Simulation summary

1. Ti4NiZn in P4/mmm, (110) surface, 8.4 Å film: DFT (PBEsol) calculated band gap Eg 0.00 eV
2. V₄N₃ in I4/mmm: PBEsol+DMFT calculated band gap Eg 0.00 eV
3. AuAg2In in P-3m1: DFT (r2SCAN) calculated band gap Eg 0.00 eV
4. Au₄Ag₅In in C2/m: DFT (r2SCAN) calculated band gap Eg 0.00 eV
5. hafnium(IV) oxide(0 1 0) surface in C2/m, 11.8 Å film: hybrid DFT (HSE06) calculated band gap Eg 5.45 eV [expt.: bulk HfO2 (phase not stated): band gap 6.0 eV]
6. Ga₃Al₂P₄Sb in Imm2: hybrid DFT (HSE06) calculated band gap Eg 1.46 eV
7. CaRuCoAs₂(1 0 0) surface in I4̄m2, 4.0 Å film: DFT (PBEsol) calculated band gap Eg 0.00 eV
8. RaS₂(0 1 0) surface in C2/c, 7.2 Å film: hybrid DFT (HSE06) calculated band gap Eg 2.52 eV
9. Ba₂MgAs₂ in Cmc2₁: hybrid DFT (HSE06) calculated band gap Eg 1.48 eV
10. Nb₄C₂SiGe(112̄0) surface in P6̄m2, 4.8 Å film: HISS calculated band gap Eg 0.00 eV
11. YZnAsO in R-3m, (11-20) surface, 7.8 Å film: r2SCAN+D3(BJ)-ATM calculated band gap Eg 1.52 eV [expt.: bulk YZnAsO (P4/nmm): band gap 1.9 eV (optical)]
12. stannic sulfide(1 1 0) surface in I4̄2d, 10.1 Å film: GW (G0W0@PBEsol) calculated band gap Eg 3.63 eV [expt.: bulk SnS2 (hexagonal, P-3m1): band gap 2.3 eV]
13. Mg3Zn2In in P4/mmm, (110) surface, 4.6 Å film: HISS calculated band gap Eg 0.00 eV
14. Ti₂Te(0 0 1) surface in I4/mmm, 13.1 Å film: HISS calculated band gap Eg 0.00 eV
15. FrLiMgTe₂ in I4̄m2: hybrid DFT (HSE06) calculated band gap Eg 3.08 eV
16. Lu₂S₂Te(0 1 0) surface in Immm, 13.1 Å film: HISS calculated band gap Eg 3.08 eV
17. L12 TiIr3 in Pm-3m, (111) surface, 6.6 Å film: DFT (PBEsol) calculated band gap Eg 0.00 eV
18. ZrTa2SiC4 in P3m1, (11-20) surface, 6.7 Å film: DFT (PBEsol) calculated band gap Eg 0.25 eV
19. MgCuInTe₃(0 1 0) surface in Cm, 8.9 Å film: DFT (PBEsol) calculated band gap Eg 1.16 eV
20. lithium yttrium tetrafluoride(0 0 1) surface in I4₁/a, 10.7 Å film: vdW-DF-cx calculated band gap Eg 7.25 eV [expt.: bulk LiYF4 (I41/a): optical gap 10.7 eV (single crystal, reflection spectra)]
21. Nb4CoAs in P4/mcc, (101) surface, 7.8 Å film: r2SCAN+rVV10 calculated band gap Eg 0.00 eV
22. LaCuO₃(0 1 0) surface in Pbcm, 12.6 Å film: HISS calculated band gap Eg 2.66 eV
23. Pt₃PdCoNiSi₆ in Pm: HISS calculated band gap Eg 0.00 eV
24. SrRhO₆I(112̄0) surface in P312, 10.4 Å film: hybrid DFT (HSE06) calculated band gap Eg 2.51 eV